Computed values

[rigid-ion Morse (force field)] Sr2SnTiO6 in P4/mmm: volume per atom = 12.8 Å³/atom
[PET-OMat-S (machine-learned potential)] MnS (manganese monosulfide) in I-4m2, tetragonal, (001) in-plane biaxial strain of +2%: volume per atom = 22.8 Å³/atom [measured: unstrained MnS (F-43m): volume 21.95 Å³/atom (diffraction)]
[DFT (PBEsol)] Au2BrI in R3m, rhombohedral: volume per atom = 31.0 Å³/atom
[DFT (LDA)] SrNbSbS6 in P312, trigonal, +3% uniaxial deformation along [0001]: volume per atom = 24.5 Å³/atom